formula  space group  system  functional  remark  result  observed
CHfNNb  P3m1  -  r²SCAN  -  formation enthalpy -1.26 eV atom⁻¹  -
GeSi3  Imm2  +0.5% biaxial strain parallel to (010)  PBEsol  -  length of lattice vector a 3.893 Å; unit-cell edge length b 12.77 Å; c-axis lattice parameter 6.734 Å; density ρ 3.114 g/cm³; mean nearest-neighbor separation 2.373 Å; d_min(Ge–first shell) 2.396 Å  -
AlInN3Sc  C2/m  -3.6% biaxial strain parallel to (100)  SevenNet-l3i5 (machine-learned potential)  -  E_strain 30.01 meV/atom; average in-plane stress (tensile positive) -12.69 GPa  -
half-Heusler CoSbTi  F-43m  uniaxial strain ∥ [110]: +2.4%  PBEsol  -  calculated band gap 1.00 eV  -
Hf2ZrS3Se3  -  sheet  PBE  -  ionization energy 5.73 eV  -
GeSb4SnTe8  -  2D slab, ε_yy = +1.6%, other strain components zero, y in-plane and ⊥ shortest lattice vector  PET-OMat-S (machine-learned potential)  -  E_strain 1.012 meV/atom; σ_2D (uniaxial, tensile positive) 0.842 N/m  -
PbTe  Fm-3m  at 4 GPa  HSE06  -  calculated band gap 0.60 eV  PbTe (rock salt, Fm-3m) at ambient pressure: band gap 0.19 eV (4 K, earlier experiment)
Bi2LaLi3  P-3m1  +2% biaxial strain parallel to (0001)  PBEsol  doubtful: the gap is so narrow that the bands may be crossed or inverted  calculated smallest direct gap 0.636 eV  -
Mg2N2Sr  P4mm  uniaxial strain ∥ [100]: -0.5%  PBEsol  -  c-axis lattice parameter 5.694 Å; density ρ 3.378 g/cm³; mean nearest-neighbor separation 2.147 Å; d_min(N–first shell) 2.034 Å; first-shell N bond distance (max.) 2.224 Å; average lateral strain 0.072 %  -
NaCl-type SrTe  -  +3% biaxial strain parallel to (001)  WC  doubtful  effective mass of electrons 0.36 m0  -
Mg5Pt5Sr2  Amm2  -  PET-OMAD-S (machine-learned potential)  -  mean atomic volume 19.9 Å3/atom  -
Li2NbO6Ta  P4/m  -  PBE  -  Voigt–Reuss–Hill shear modulus 99.02 GPa; E_VRH 242.5 GPa; c11 237.4 GPa; c12 103.8 GPa; c13 50.19 GPa  -